{"formula": "α-cristobalite SiO2", "xc": "r²SCAN", "computed direct band gap [eV]": 6.343, "observed": "SiO2 (P42/mnm): optical gap 8.75 eV (single crystal, 290 K, optical absorption threshold)"}
{"formula": "orthorhombic CaMn2C2", "sg": "Fddd, #70", "xc": "r²SCAN", "remark": "doubtful: it includes the strain energy of another functional's geometry", "E_f [eV/atom]": -0.12}
{"formula": "tetragonal BaRh2P2", "sg": "I4/mmm, #139", "case": "Ir_Rh center, 1 in 10", "xc": "GGA-PBEsol", "substitutional energy [eV]": 0.29}
{"formula": "monoclinic InSbS", "sg": "C2/m, #12", "xc": "r2SCAN+D3(BJ)", "harmonic average of the effective mass of holes over crystal directions [m_e]": 0.598}
{"formula": "ZrCo3B2", "sg": "R-3m", "case": "Ta substituting for Zr (site 1 of 2), 1 in 6", "xc": "r2SCAN+SOC", "DOS within ~0.4 eV of E_F [states/eV per atom]": 0.499}
{"formula": "monoclinic Al2V2O7", "sg": "C2/c, #15", "xc": "GGA-PBEsol", "E_f [eV/atom]": -2.64}
{"formula": "TiPtTe4", "sg": "P-3m1", "case": "neutral Te vacancy (next to 3 Pt), 24-atom cell", "xc": "optB88-vdW", "DOS within ~0.4 eV of E_F [states/eV per atom]": 0.565}
{"formula": "monoclinic Bi2Se3O10", "sg": "C2/c, #15", "case": "Au_Se center (4-fold site), 1 in 6", "xc": "DFT-LDA", "total spin moment m_s of the cell [μB]": 3, "highest spin magnetic moment among all atomic sites [μB]": 0.463}
{"formula": "orthorhombic ZrPdIn2", "sg": "Cmcm, #63", "case": "(001) face, 10.4 Å film", "xc": "r²SCAN", "mean nearest-neighbour distance [angstrom]": 2.773, "geometric slab thickness excluding atomic radii [angstrom]": 9.787, "shortest interatomic distance d_min [angstrom]": 2.665}
{"formula": "monoclinic Y3Sc2", "sg": "C2/c, #15", "case": "(001) face, 4.1 Å film", "xc": "r²SCAN", "DOS within ~0.2 eV of E_F [states/eV per atom]": 1.847}
{"formula": "TiMo3Ga2C2", "sg": "P3m1", "xc": "r²SCAN", "lattice parameter along the a axis [angstrom]": 3.052, "c [angstrom]": 13.12, "calculated density [g/cm3]": 7.834, "mean nearest-neighbour distance [angstrom]": 2.267, "shortest interatomic distance d_min [angstrom]": 2.096}
{"formula": "Ti3Nb3Al10", "sg": "Cmmm", "xc": "SOGGA", "DOS within ~0.4 eV of E_F [states/eV per atom]": 0.552}